Computed values

crystal & symmetry & lab value & functional & formation energy per atom [eV atom⁻¹] \\
\hline
In2ScLiF6 & Fm-3m & - & r2SCAN+rVV10 & -3.03 \\
normal spinel dimagnesium titanate & - & formation enthalpy = -2164 kJ/mol (298 K) & r2SCAN & -3.16 \\
CuSrN & P42/mmc & - & r2SCAN+rVV10 & -0.56 \\
NaCaPt2P2 & P-3m1 & - & r2SCAN & -0.93 \\
YSn3As4 & Pm-3m & - & r2SCAN & -0.42 \\
K3RbTe4 & P-6m2 & - & r2SCAN & -1.01 \\
Cr2N (chromium heminitride) & P-31m & formation enthalpy = -30 kcal/mol (298.15 K) & r2SCAN & -0.41 \\
ZrCs2SCl4 & P4/mmm & - & r2SCAN & -2.20 \\
Al5RhSc & P4/mmm & - & PBEsol & -0.62 \\
TlReO4 (thallous perrhenate) & Pnma & - & r2SCAN & -1.65 \\
TeO2 (tellurium(IV) oxide) & Pbcn & TeO2 (P41212): formation enthalpy = -322.7 kJ/mol & r2SCAN+rVV10 & -1.08 \\
Ti5CuAlC3 & R3m & - & r2SCAN & -0.71 \\
Ca3Bi2 (tricalcium dibismuthide) & P-3m1 & formation enthalpy = -448 kJ/mol (La2O3 type (D5_2), 298 K) & r2SCAN & -1.04 \\
AuSb8 & P-3m1 & - & PBEsol & -0.02 \\
Rh2H3 & P-3m1 & - & r2SCAN & 0.06 \\
LuHf2Ru3Si3 & Ama2 & - & r2SCAN+rVV10 & -0.97 \\
Cd3LaTlSe5 & R3m & - & r2SCAN+rVV10 & -1.08 \\
PdNa4F2 & I4/mmm & - & r2SCAN & -1.63 \\
Mg2Ti3CN4 & R-3m & - & r2SCAN & -1.43 \\
GeSiH & P-3m1 & - & r2SCAN+rVV10 & 0.04 \\
CdMgSrP2 & P3m1 & - & r2SCAN+rVV10 & -0.96 \\
Nb2Se9 & P-1 & - & r2SCAN+rVV10 & -0.59 \\
ZrNbSb & P4/nmm & - & PBE & -0.51 \\
CdSiN2 & I-42d & - & r2SCAN & -0.73 \\
BiCa4Br5 & Cmmm & - & r2SCAN+rVV10 & -1.96 \\
Pd2ScSi2 & I4/mmm & - & r2SCAN & -0.84 \\
IrHf & P4/mmm & IrHf (phase not stated): formation enthalpy = -196.1 kJ/mol, or -1.016 eV/atom (crystal structure not reported) & r2SCAN & -0.96 \\
Ti5Cu3LiO6 & I4mm & - & r2SCAN & -2.09 \\
LuPdAu2 & P4/mmm & - & r2SCAN & -0.71 \\
MnMgI5 & Cm & - & r2SCAN+rVV10 & -0.78 \\
PdK2P2 & Cmcm & - & r2SCAN & -0.63 \\
Tl2BeSiTe4 & I-42m & - & r2SCAN+rVV10 & -0.30 \\